First-principles data

Experimentally, YVO4 (I41/amd) has a volume of 13.28 Å³/atom (diffraction). At the PET-OMat-S (machine-learned potential) level, zircon-type YVO₄ shows a volume of 13.8 Å³/atom. According to WC, W₅Mo in Cmmm, No. 65 has a density of states within about 0.4 eV of the Fermi level of 0.523 states/eV per atom. At the DFT-PBEsol level, Zn3PtGa4 in P4/mmm (remark: without LO-TO splitting) shows a highest zone-center phonon frequency of 180 cm-1. At the DFT-PBEsol level, LiNaHgF₆ in P312, No. 149 shows a density of states within about 0.2 eV of the Fermi level of 0.932 states/eV per atom. At the SevenNet-0 (machine-learned potential) level, SrCu₃Si₂ in P6/mmm, No. 191 shows a bulk modulus of 106 GPa. According to MS-PBEl, V₂PtGa in P4/mmm, No. 123 has a density of states within about 0.2 eV of the Fermi level of 0.947 states/eV per atom and a mean Fermi velocity of 3.349 10⁵ m/s. At the SevenNet-l3i5 (machine-learned potential) level, BaCo₂Sn₂ in I4/mmm, No. 139 (remark: without LO-TO splitting) shows a highest zone-center phonon frequency of 184 cm-1. At the DFT-r2SCAN level, In₃B₂AsSb₄ in R3m, No. 160 shows a density of states within about 0.2 eV of the Fermi level of 0.086 states/eV per atom.